compound  symmetry  system  method  remark  result  measured
Ir2Co4AlGa5  I4/mmm, tetragonal  -  optB86b-vdW  -  net magnetic moment 0.08 μB per atom  -
Sc2Se2Te  Immm  -  PET-OMAD-S (machine-learned potential)  -  lowest optical phonon at the zone centre (negative if imaginary) 45.07 cm⁻¹  -
α-cristobalite-like CO2  -  -  r²SCAN-L  -  volume 7.6 Å³ per atom  CO2 (Pa-3): volume 14.82 Å³/atom (150 K, diffraction)
BeZn2STe2  P63mc, hexagonal  ε_biax = +1.5% in the (11-20) plane  r2SCAN  -  energy relative to the unstrained cell 4.089 meV/atom; mean in-plane stress, positive in tension 1.829 GPa  -
kutnahorite (CaMnC2O6)  -  -  HSE06  -  volume 11.3 Å³ per atom  -
In6PAs4Sb  P3m1, trigonal  -  PET-OMAD-S (machine-learned potential)  without LO-TO splitting  highest zone-center phonon frequency 299 cm⁻¹  -
HfZrSn2Se4Te4  C2/m, monoclinic  -  HSE06+D3(BJ)  -  calculated band gap 0.00 eV  -
Sr2FeAuO6  R-3  -  PBEsol  not the ground state  density of states within about 0.2 eV of the Fermi level 0.253 states/eV per atom; spin polarisation near the Fermi level -22.78 %; largest spin moment on one atom 2.622 μB  -
HfN  P63/mmc, hexagonal  -  rVV10  -  volume 12.0 Å³ per atom  HfN (Fm-3m): volume 11.53 Å³/atom (diffraction)
MgCdIn4O8  F-43m, cubic  -  PBEsol  -  mean electronic relative permittivity 4.514; mean lattice thermal conductivity at 300 K 13.11 W/(m K); mean lattice thermal conductivity at 300 K with a single isotope of each element 13.20 W/(m K); long-wavelength refractive index (mean over directions) 2.124; birefringence (extraordinary less ordinary index) 0.000  -
TiSiC2  Cm, monoclinic  -  PBEsol  without LO-TO splitting  highest zone-center phonon frequency 768 cm⁻¹  -
V2In3  C2/m, monoclinic  -  r2SCAN  -  formation energy 0.11 eV per atom  -
Ag2BrICl2  P1  -  r²SCAN+D3(BJ)  -  calculated band gap 0.00 eV  -
NaGeP  P63mc  -  PBEsol  -  bulk modulus 43 GPa  -
CdHgZn2S4  Amm2, orthorhombic  -  PBEsol  doubtful  mean electronic relative permittivity 7.258; mean lattice thermal conductivity at 300 K 4.511 W/(m K); mean lattice thermal conductivity at 300 K with a single isotope of each element 4.688 W/(m K); long-wavelength refractive index (mean over directions) 2.694  -
RbKNaP  P63mc, hexagonal  -  PET-OMAD-S (machine-learned potential)  -  formation energy -0.25 eV per atom  -
W2CoRu5  I4/mmm, tetragonal  -  LDA  -  volume 13.3 Å³ per atom  -
BAl3P3Sb  P3m1, trigonal  -  MACE-MPA-0 (machine-learned potential)  -  shear modulus (Hill average) 23.28 GPa; Young's modulus (Hill average) 63.60 GPa; elastic constant C11 98.71 GPa; elastic constant C12 59.50 GPa; elastic constant C13 66.38 GPa; elastic constant C33 148.3 GPa  -
MgHg4S4Se  R3m, rhombohedral  ε_biax = -1.6% in the (0001) plane  PBEsol  -  energy relative to the unstrained cell 3.815 meV/atom; mean in-plane stress, positive in tension -1.491 GPa  -
LiAgCdSiSe3Te  P1, triclinic  -  r²SCAN+SOC  -  formation energy -0.62 eV per atom  -
BaMgZn2  Fm-3m, cubic  -  PBEsol  -  lowest optical phonon at the zone centre (negative if imaginary) 78.66 cm⁻¹; electron-phonon coupling constant λ 0.698; electrons' mean free path at 300 K 3.393 nm  -
GdGaO3  R3c  -  HSE06  -  net magnetic moment 1.40 μB per atom  -
CaMo2O5  Pmmn, orthorhombic  same cell size and shape as CaV2O5  PBEsol  -  lowest optical phonon at the zone centre (negative if imaginary) -231.5 cm⁻¹  -
MoCu2Al  P63/mmc, hexagonal  -  PBEsol  without LO-TO splitting  highest zone-center phonon frequency 357 cm⁻¹  -
AgCu2SbTe4  I-42m, tetragonal  -  PET-OMat-S (machine-learned potential)  without LO-TO splitting  highest zone-center phonon frequency 167 cm⁻¹  -
CsCl-type H4NF  -  [110], [001] shear strain component = +3%  SevenNet-0 (machine-learned potential)  -  lowest optical phonon at the zone centre (negative if imaginary) 186.4 cm⁻¹  -
LiFeCl6  P-1  -  PET-OMat-S (machine-learned potential)  -  elastic Debye temperature 176.6 K  -
B3As2Sb  Imm2  -1.5% uniaxial strain along [010]  PBEsol  -  volume 14.8 Å³ per atom  -
Mg3PdZn2  P4/mmm  -  PET-MAD-S 1.6 (machine-learned potential)  -  lowest optical phonon at the zone centre (negative if imaginary) 93.17 cm⁻¹  -
Y2ZnNi3  R-3m  -  PBEsol  -  lattice constant a 5.175 Å; lattice constant c 12.07 Å; density 7.462 g/cm³; mean distance to the nearest neighbour 2.645 Å  -
Tl2AgBiCl6  Fm-3m, cubic  -  mBJ  -  hole mass (harmonic mean over directions) 0.465 m_e  -
Zr3TiC  Pm-3m, cubic  -  r²SCAN+D3(BJ)  -  formation energy -0.29 eV per atom  -